Simulation summary

Compound  Symmetry  System  Method  Remark  Result  measured
V4CoRu3  Im-3m, no. 229  -  r2SCAN meta-GGA  -  mass per unit volume 8.950 g cm⁻³; average distance from each atom to its closest neighbor 2.574 Å; unit-cell parameter a 5.944 Å; mean interatomic distance between ruthenium and its 8 nearest neighbouring atoms 2.574 Å; mean interatomic distance between cobalt and its 8 nearest neighbouring atoms 2.574 Å  -
Fe6AlGe  P-6m2, no. 187  neutral vacancy on the iron sublattice (V_Fe) (site 1 of 2), 24-atom host supercell, chemical potentials taken from the elemental phases  HSE06 hybrid DFT  doubtful: it includes the strain energy of another functional's geometry  energy of formation 0.8 eV  -
YScIrZn(110) slab  F-43m, no. 216  film thickness 7.1 Å  r²SCAN+SOC  doubtful: it includes the strain energy of another functional's geometry  surface formation energy 1.3 J/m²  -
Sr2Ir3CuGa4  P-4m2, no. 115  neutral vacancy on the strontium sublattice (V_Sr), calculated in a cell of 30 atoms  HSE06 hybrid DFT  -  density of states within about 0.4 eV of the Fermi energy 0.357 states/eV per atom  -
full-Heusler MnCo2Ge  -  substitutional zinc on the germanium site (Zn_Ge), 1-in-8 replacement  r²SCAN+rVV10  -  substitution energy E_sub 1.1 eV  -
SrCaAuZn(010) slab  Amm2, no. 38  film thickness 8.6 Å  DFT (PBEsol)  -  E_vac − EF 3.0 eV  -
LaNiN  P4_2/mmc, no. 131  substitutional palladium on the nickel site (Pd_Ni), 12.5% Pd-doped  optB88-vdW  -  density of states within about 0.4 eV of the Fermi energy 0.529 states/eV per atom  -
MgCd4Zn3O8  P3m1  neutral Zn-on-Cd antisite (site 2 of 4), 48-atom cell  HISS  -  calculated maximum bandgap in the neighbourhood of the Fermi energy 1.893 eV; calculated occupied-unoccupied gap 1.893 eV  -
La5Y3Bi4As2Te2  Cm  -  HSE06 hybrid DFT  -  volume per atom 32 Å^3/atom  -
TiTaSn4  I4/mcm, no. 140  -  r²SCAN+SOC  -  density of states within about 0.4 eV of the Fermi energy 0.571 states/eV per atom  -
MnAsS4  -  neutral sulfur-on-arsenic antisite (S_As) in a sheet, calculated in a cell of 36 atoms  r2SCAN meta-GGA  -  thickness t measured between outermost atomic centres 2.716 Å; average nearest-neighbor outward relaxation at the defect site -0.044 Å; maximum host-atom displacement 0.054 Å  -
zirconium orthogermanate(110) slab  I4_1/amd, no. 141  film thickness 4.7 Å  HSE06 hybrid DFT  -  calculated band gap 5.0 eV  -
Cd6S5Se  Pmmm, no. 47  neutral interstitial cadmium (Cd_i), 24-atom host supercell, chemical potentials taken from the elemental phases  r²SCAN+rVV10  doubtful: it includes the strain energy of another functional's geometry  energy of formation 2.5 eV  -
W2SSeTe2  P3m1, no. 156  neutral vacancy on the sulfur sublattice (V_S), 24-atom host supercell, chemical potentials taken from the elemental phases  r²SCAN+rVV10  -  energy of formation 4.2 eV  -
LaAl2Si2  P-3m1, no. 164  neutral vacancy on the silicon sublattice (V_Si), calculated in a cell of 45 atoms  HSE06 hybrid DFT  -  density of states within about 0.4 eV of the Fermi energy 0.327 states/eV per atom  -
Ca3Ni4In4  I-43m  -  HISS  -  density of states within about 0.4 eV of the Fermi energy 0.409 states/eV per atom  -
NaLiTe(100) slab  P4/nmm, no. 129  film thickness 11.2 Å  GW (G₀W₀@r²SCAN)  -  calculated band gap 3.8 eV  -
Ta2PdSe6  C2/m  Bi substituting for Se (site 2 of 3), 1 in 18  DFT-LDA  -  density of states within about 0.4 eV of the Fermi energy 0.302 states/eV per atom  -
Ni6Sn7Bi  Pm, no. 6  substitutional gallium on the tin site (Ga_Sn) (site 5 of 7), 1-in-14 replacement  r2SCAN meta-GGA  -  unit-cell parameter a 5.219 Å; unit cell dimension b 4.059 Å; unit-cell edge length c 11.99 Å; mean distance between the dopant and its 5 nearest neighbours 2.555 Å; change in cell volume per atom -1.293 %  -
MgLaCuZn  F-43m, no. 216  -  HSE06 hybrid DFT  -  density of states within about 0.4 eV of the Fermi energy 0.454 states/eV per atom  -
Co3Ni2Cu3  R3m  -  r2SCAN meta-GGA  -  unit-cell parameter a 2.477 Å; unit-cell edge length c 49.44 Å  -
LaRhAsO(100) slab  P4/nmm, no. 129  film thickness 4.1 Å  DFT-LDA  -  density of states within about 0.2 eV of the Fermi energy 0.874 states/eV per atom  -
Ti4AlC2S  P-6m2  -  PET-MAD-S 1.6 (machine-learned potential)  -  bulk modulus K 148 GPa  -
Zn3Ta2O8  C2/c  B substituting for Zn (site 2 of 2), 1 in 6  DSH  -  calculated maximum bandgap in the neighbourhood of the Fermi energy 3.950 eV; calculated occupied-unoccupied gap 2.180 eV; total spin moment ms of the cell 1 μB; largest single-site spin moment (m_max) 0.403 μB  undoped Zn3Ta2O8 (C2/c): band gap = 4.5 eV (powder, UV-Vis diffuse reflectance)
potassium dititanate  C2/m, no. 12  -  r2SCAN meta-GGA  -  unit-cell parameter a 11.37 Å; unit cell dimension b 3.783 Å; unit-cell edge length c 6.617 Å  -
VNi7  Fm-3m, no. 225  -  DFT-LDA  -  density of states within about 0.4 eV of the Fermi energy 1.514 states/eV per atom; near-EF spin polarization -11.69 %; largest single-site spin moment (m_max) 0.381 μB  -
Cr5BSi3  P63/mcm  Nb substituting for Cr (8-fold site), 1 in 20  BEEF-vdW  doubtful  total spin moment ms of the cell 9.313 μB  -
GdBiS3  Cm, no. 8  -  DFT (PBEsol)  -  mass per unit volume 5.398 g cm⁻³; average distance from each atom to its closest neighbor 2.605 Å; unit-cell parameter a 10.39 Å; unit cell dimension b 10.16 Å; unit-cell edge length c 5.391 Å; conventional-cell β 91.54 °  -
In8Al(100) slab  I4/mmm, no. 139  film thickness 20.3 Å  r2SCAN meta-GGA  -  density of states within about 0.2 eV of the Fermi energy 0.447 states/eV per atom  -
NiCuSb2(10-10) slab  P-3m1, no. 164  film thickness 14.0 Å  r2SCAN meta-GGA  -  E_vac − EF 4.6 eV  -
ScMnAlS4  Imma  neutral Sc vacancy, 28-atom cell  r2SCAN meta-GGA  doubtful  total spin moment ms of the cell 0.008 μB; largest single-site spin moment (m_max) 4.069 μB  -
IrBiTe  P213  (001) surface, 13.0 Å film  r2SCAN meta-GGA  -  ionisation energy 4.7 eV  -